Simulation summary

compound & symmetry & system & functional & remark & result & lab value \\
\hline
zinc-blende aluminum antimonide & - & using the r2SCAN-rVV10 relaxed structure & G₀W₀@r²SCAN & - & calculated bandgap energy 1.99 eV & band gap = 1.68 eV (27 K) \\
NbMn2 & #194 & - & vdW-DF3-opt2 & - & heat of formation -0.19 eV/atom & formation enthalpy = -45.04 kJ/mol (C14 Laves, MgZn2-type, 298 K, drop isoperibolic calorimetry in Ni bath) \\
diamond-cubic germanium & - & geometry: r2SCAN & QSGW with the vertex & - & calculated bandgap energy 0.88 eV & - \\
C14 ScOs2 & - & - & optB86b-vdW & - & volume per atom 16.5 A^3/atom & - \\
chalcopyrite copper indium telluride & - & - & PBE & - & heat of formation -0.27 eV/atom & formation enthalpy = -107.1 kJ/mol \\
BaGa4Se7 (BGSe) & #7 & - & vdW-DF3-opt2 & - & volume per atom 26.4 A^3/atom & volume = 26.01 Å³/atom (93 K, diffraction) \\
NaCl-type thulium arsenide & - & - & LDA & - & lattice parameter a 5.594 Å & a = 5.711 Å (NaCl type) \\
alpha-molybdenum trioxide & #62 & - & revPBE+D3 & D3 may have made this false; the highest polar mode's & zone-center TO phonon frequency 1023 cm-1 & - \\